Calculated properties

r2SCAN0 run on face-centered cubic lead finished: unit cell dimension a = 4.963 Å [lab value: a = 4.94 Å (fcc, 293 K)]
PBE0 run on Ni2NbSn (space group Fm-3m) finished: unit cell dimension a = 6.131 Å [lab value: a = 6.162 Å (AlCu2Mn type, powder)]
PBEsol run on wurtz-kesterite Li2ZnSnSe4 finished: enthalpy of formation = -0.78 eV/atom
vdW-DF3-opt2 run on strontium germanate (space group Pm-3m) finished: C33 = 307 GPa, C44 = 149 GPa, C66 = 149 GPa
r2SCAN run on CdSb-type zinc monoantimonide finished: enthalpy of formation = -0.07 eV/atom [lab value: formation enthalpy = -3.6 kcal/mol (298 K)]
RPBE run on AgPd(IO3)3 (space group P-1) (remark: it relaxed far from the starting structure) finished: mean atomic volume = 21.1 Å³/atom [lab value: volume = 15.61 Å³/atom (173 K, diffraction)]
BEEF-vdW run on RbCuZrSe3 (space group Cmcm) finished: enthalpy of formation = -1.13 eV/atom
r2SCAN+D4 run on beta-sodium disulfide finished: unit cell dimension a = 4.439 Å, unit cell dimension c = 10.158 Å [lab value: a = 4.494, c = 10.228 Å (X-ray rotation and powder photographs)]
PBE0 run on calcium hexaboride (space group Pm-3m) finished: enthalpy of formation = -0.43 eV/atom [lab value: formation enthalpy = -28.6 kcal/mol, or -0.177 eV/atom (298 K)]
r2SCAN+D3 run on perovskite samarium scandate finished: unit cell dimension a = 5.759 Å, unit cell dimension b = 7.936 Å, unit cell dimension c = 5.497 Å [lab value: a = 5.759, b = 7.963, c = 5.528 Å (orthorhombic perovskite, Pnma setting, powder X-ray diffraction, on the paper's own axes)]
revPBE+D3 run on C14 ScOs2 finished: spin magnetic moment μS on the osmium atom = 0.00 Bohr magnetons
revPBE run on CsSc(SeO3)2 (space group Pnma) (remark: it relaxed far from the starting structure) finished: calculated band gap = 4.14 eV [lab value: optical gap = 5.2 eV (298 K, UV-vis diffuse reflectance)]
SCAN run on orthorhombic calcium zirconate finished: bulk modulus B0 = 167 GPa [lab value: bulk modulus = 154 GPa (high-pressure diffraction)]
HSE06+D3 run on niobium iron antimonide (space group F-43m) finished: spin magnetic moment μS on the niobium atom = 0.00 Bohr magnetons, spin magnetic moment μS on the iron atom = 0.00 Bohr magnetons
vdW-DF-cx run on A15 trimolybdenum silicide finished: mean atomic volume = 14.5 Å³/atom [lab value: volume = 14.64 Å³/atom (diffraction)]
HSEsol run on NaClO3 (space group P213) (remark: of the electrons alone, at long wavelengths) finished: refractive index (RI) = 1.50, optical anisotropy Δn = 0.000 [lab value: refractive index = 1.515 (powder, at 589 nm, grain immersion in white light)]